{"compound": "UAs2", "space_group": "P4/nmm", "system": "(100) surface, 7.8 Å film", "method": "DFT-PBEsol", "total magnetic moment per atom [μB per atom]": 0.34}
{"compound": "CuFeSb", "space_group": "P4/nmm", "system": "(100) surface, 9.6 Å film", "method": "DFT-PBEsol", "total magnetic moment per atom [μB per atom]": 0.77}
{"compound": "Mn2Pt6Ni", "space_group": "Fmmm", "system": "(010) surface, 11.3 Å film", "method": "SOGGA", "remark": "not the ground state", "total magnetic moment per atom [μB per atom]": 0.93}
{"compound": "La₃RhO₇", "space_group": "#63", "method": "DFT-PBEsol", "total magnetic moment per atom [μB per atom]": 0.18}
{"compound": "rock-salt PuTe", "method": "DFT-HSE06", "total magnetic moment per atom [μB per atom]": 2.96}
{"compound": "Ti₄MnTe₄", "space_group": "#87", "method": "DFT-r2SCAN", "total magnetic moment per atom [μB per atom]": 0.17}
{"compound": "Sr2MnO3Cl", "space_group": "P4/nmm", "system": "(100) surface, 5.8 Å film", "method": "DFT-PBEsol", "total magnetic moment per atom [μB per atom]": 0.57}
{"compound": "MoRh2Co", "space_group": "I4/mmm", "system": "(100) surface, 3.8 Å film", "method": "DFT (LDA)", "total magnetic moment per atom [μB per atom]": 0.41}
{"compound": "La2CoMnO6", "space_group": "R-3", "method": "r²SCAN+rVV10", "total magnetic moment per atom [μB per atom]": 0.60, "measured": "La2CoMnO6 (P21/c): saturation moment per atom 0.568 μB (powder, 5 K, vibrating-sample magnetometry at 5 T)"}
{"compound": "MnCo3Fe6Ni6", "space_group": "I4mm", "method": "DFT-r2SCAN", "total magnetic moment per atom [μB per atom]": 1.87}
{"compound": "MnRhNiGa", "space_group": "#216", "system": "(110) face, 4.2 Å film", "method": "DFT-PBEsol", "total magnetic moment per atom [μB per atom]": 1.12}
{"compound": "RhCo", "space_group": "#123", "system": "(110) face, 9.2 Å film", "method": "DFT (LDA)", "total magnetic moment per atom [μB per atom]": 1.05}
{"compound": "ScMnFeCoC", "space_group": "#47", "method": "DFT-r2SCAN", "total magnetic moment per atom [μB per atom]": 0.80}
{"compound": "Heusler ErPd₂Sn", "method": "PBEsol+SOC", "total magnetic moment per atom [μB per atom]": 0.62}
{"compound": "DyPd₂Pb", "space_group": "#225", "method": "DFT-PBEsol", "total magnetic moment per atom [μB per atom]": 1.18}
{"compound": "lacunar spinel V₄GeSe₈", "system": "(001) face, 10.0 Å film", "method": "DFT-r2SCAN", "remark": "doubtful: the result may owe much to the strain of another method's geometry", "total magnetic moment per atom [μB per atom]": 0.45}
{"compound": "Ti₆WO₁₂", "space_group": "#148", "system": "(10-11) face, 11.3 Å film", "method": "DFT-r2SCAN", "remark": "doubtful", "total magnetic moment per atom [μB per atom]": 0.11}
{"compound": "PrFe₂Si₂", "space_group": "#139", "method": "PBEsol+SOC", "remark": "doubtful: the run may have ended in a false, metastable or unconverged electronic or spin state", "total magnetic moment per atom [μB per atom]": 0.01}
{"compound": "Mn6Ge2P", "space_group": "P-62m", "system": "(10-10) surface, 10.9 Å film", "method": "DFT-HSE06", "total magnetic moment per atom [μB per atom]": 2.35}
{"compound": "MnNi₃", "space_group": "#194", "method": "r²SCAN+rVV10", "total magnetic moment per atom [μB per atom]": 1.44, "measured": "MnNi3 (phase not stated): saturation moment per atom 1.02 μB"}
{"compound": "Lu₆IrO₁₂", "space_group": "#148", "method": "optB88-vdW", "total magnetic moment per atom [μB per atom]": 0.16}
{"compound": "EuC₂", "space_group": "#139", "method": "DFT-HSE06", "total magnetic moment per atom [μB per atom]": 2.30, "measured": "EuC2 (C2/c): saturation moment per atom 2.233 μB (ceramic, 2.5 K, vibrating sample magnetometry up to 14 T)"}
{"compound": "CuMnGaS₃", "space_group": "#1", "method": "DFT-r2SCAN", "total magnetic moment per atom [μB per atom]": 0.83}
{"compound": "VSiO₃", "space_group": "#15", "system": "(001) face, 7.4 Å film", "method": "DFT-PBEsol", "remark": "not the ground state", "total magnetic moment per atom [μB per atom]": 0.47}